Calculations on Sr16Cu7CrO28 in P1, No. 1 with r2SCAN+U (remark: the magnetic order is undecided) yield a maximum magnetic moment on an individual atom of 1.58 μB, a μ_0M_s of 0.05 T and an E(lowest non-FM order) − E(FM) of 0.0 meV per magnetic atom. Calculations on Mg3PaN4 in P2/c with DFT-r2SCAN yield a maximum magnetic moment on an individual atom of 0.23 μB, a μ_0M_s of 0.12 T, an absolute value of the spin polarization at EF of 56 % and an E(lowest non-FM order) − E(FM) of 4 meV per magnetic atom. Calculations on tetragonal KCrF3 with r2SCAN+U yield a maximum magnetic moment on an individual atom of 3.10 μB, a μ_0M_s of 0.00 T and an E(lowest non-FM order) − E(FM) of -4 meV per magnetic atom. When KCrF3 (C2/m) is measured, the ordered moment is 3.34 μB (for Cr, at 10 K, by neutron diffraction, on a polycrystal). Calculations on Mn2Pt5Al in Cmmm, No. 65 with DFT-r2SCAN yield a maximum magnetic moment on an individual atom of 4.09 μB, a μ_0M_s of 0.91 T, an absolute value of the spin polarization at EF of 37 % and an E(lowest non-FM order) − E(FM) of 13 meV per magnetic atom. Calculations on ScTi16Fe15 in Fm-3m, No. 225 with DFT-r2SCAN yield a maximum magnetic moment on an individual atom of 1.96 μB, a μ_0M_s of 0.13 T and an absolute value of the spin polarization at EF of 14 %. Calculations on UAs2 in P4/nmm with r2SCAN+rVV10 yield a maximum magnetic moment on an individual atom of 1.87 μB, a μ_0M_s of 0.00 T, an absolute value of the spin polarization at EF of 0.00 % and an E(lowest non-FM order) − E(FM) of -26 meV per magnetic atom. Experimentally, it has an ordered moment of 1.61 μB (for U). With DFT-r2SCAN, we obtain for Fe3Sn in Pmmn, No. 59 a maximum magnetic moment on an individual atom of 2.84 μB, a μ_0M_s of 1.66 T, an absolute value of the spin polarization at EF of 31 % and an E(lowest non-FM order) − E(FM) of 20 meV per magnetic atom. In experiments on Fe3Sn (P63/mmc), the ordered moment is 2.27 μB (single crystal, for Fe, 2 K, SQUID saturation magnetisation per Fe) and the saturation magnetisation is 1.48 T (300 K). Calculations on Zr2Rh3Pd3 in Pmmm, No. 47 with DFT-r2SCAN (remark: the magnetic order is undecided) yield a maximum magnetic moment on an individual atom of 0.33 μB, a μ_0M_s of 0.10 T, an absolute value of the spin polarization at EF of 9 % and an E(lowest non-FM order) − E(FM) of 4 meV per magnetic atom. With DFT-r2SCAN, we obtain for Cr3BO6 in Pnma, No. 62 (remark: the magnetic order is undecided) a maximum magnetic moment on an individual atom of 2.31 μB, a μ_0M_s of 0.00 T and an E(lowest non-FM order) − E(FM) of -36 meV per magnetic atom. With r2SCAN+rVV10, we obtain for RhPd5 in P4/mmm a maximum magnetic moment on an individual atom of 1.29 μB, a μ_0M_s of 0.45 T, an absolute value of the spin polarization at EF of 56 % and an E(lowest non-FM order) − E(FM) of 38 meV per magnetic atom. With DFT-HSE06, we obtain for Mg2MnNb2O8 in C2/c a maximum magnetic moment on an individual atom of 4.23 μB, a μ_0M_s of 0.00 T and an E(lowest non-FM order) − E(FM) of -6 meV per magnetic atom. With DFT-r2SCAN, we obtain for LaIn2 in Imma, No. 74 a maximum magnetic moment on an individual atom of 0.16 μB, a μ_0M_s of 0.05 T, an absolute value of the spin polarization at EF of 3 % and an E(lowest non-FM order) − E(FM) of 17 meV per magnetic atom. With DFT-r2SCAN, we obtain for Ba8Sr23VO32 in P4/mmm, No. 123 (remark: the magnetic order is undecided) a maximum magnetic moment on an individual atom of 2.38 μB, a μ_0M_s of 0.03 T and an E(lowest non-FM order) − E(FM) of 0.0 meV per magnetic atom. Calculations on MgMn2Mo3O12 in P2/c, No. 13 with r2SCAN+U yield a maximum magnetic moment on an individual atom of 4.10 μB, a μ_0M_s of 0.00 T and an E(lowest non-FM order) − E(FM) of -6 meV per magnetic atom. Calculations on Rb3U4O12 in Im-3m, No. 229 with DFT-r2SCAN (remark: the magnetic order is undecided) yield a maximum magnetic moment on an individual atom of 0.71 μB, a μ_0M_s of 0.00 T, an absolute value of the spin polarization at EF of 0.00 % and an E(lowest non-FM order) − E(FM) of -9 meV per magnetic atom. With r2SCAN+rVV10, we obtain for Mn5Ni8Sn3 in R-3m, No. 166 a maximum magnetic moment on an individual atom of 3.80 μB, a μ_0M_s of 1.26 T, an absolute value of the spin polarization at EF of 33 % and an E(lowest non-FM order) − E(FM) of 10 meV per magnetic atom.